{"formula": "SnPt4Sc5", "sg": "P4/mmm", "case": "+1.6% strain applied along the [100] axis", "xc": "r²SCAN", "remark": "doubtful: the k-mesh, or the interpolation on it, may be too coarse", "V/N [Å3/atom]": 19}
{"formula": "BeHg3S4", "sg": "P-43m", "case": "at 1 GPa", "xc": "rSCAN", "theoretical band gap [eV]": 0.7}
{"formula": "dicalcium cuprate", "sg": "Immm", "case": "under an applied pressure of 20 GPa", "xc": "GGA-PBEsol", "theoretical band gap [eV]": 0.0, "lab value": "Ca2CuO3 (Immm) at ambient pressure: band gap = 1.7 eV (electron spectroscopy)"}
{"formula": "PbSiTeO6", "sg": "P-6c2", "xc": "HSE06", "theoretical band gap [eV]": 3.9}
{"formula": "AuAg2K3As2", "sg": "C2/m", "xc": "GGA-PBEsol", "hole effective mass (harmonic mean over directions) [m₀]": 0.395}
{"formula": "WRuO5", "sg": "Amm2", "case": "(100) plane strained biaxially by -0.75%", "xc": "r²SCAN", "maximum first-shell bond length around ruthenium [Å]": 2.104, "ε⊥ (normal to the (100) plane) [%]": 0.093}
{"formula": "BaSbSe2F", "sg": "P21/c", "xc": "r2SCAN+D3(BJ)-ATM", "E_form [eV/atom]": -1.9}
{"formula": "AlGa3Au2Ca2", "sg": "Cm", "case": "+2.4% strain applied along the [100] axis", "xc": "MACE-MPA-0 (machine-learned potential)", "strain energy [meV/atom]": 3.104, "uniaxial tensile stress (negative in compression) [GPa]": 2.011}
{"formula": "TaMoN2", "sg": "Pmm2", "case": "Pmm2 order with 50% unlike pairs", "xc": "LDA", "theoretical band gap [eV]": 0.0}
{"formula": "Au2Pt4Se3S3", "sg": "P3m1", "xc": "r²SCAN", "density of electronic states g(E) within roughly 0.4 eV on either side of the Fermi level [states/eV per atom]": 0.279}
{"formula": "Al2Ta", "sg": "P6422", "case": "lattice fixed to that of TaRu2", "xc": "GGA-PBEsol", "density of electronic states g(E) within roughly 0.2 eV on either side of the Fermi level [states/eV per atom]": 0.677}
{"formula": "Cd2LaSrSi2", "sg": "Pmma", "xc": "SevenNet-l3i5 (machine-learned potential)", "V/N [Å3/atom]": 26}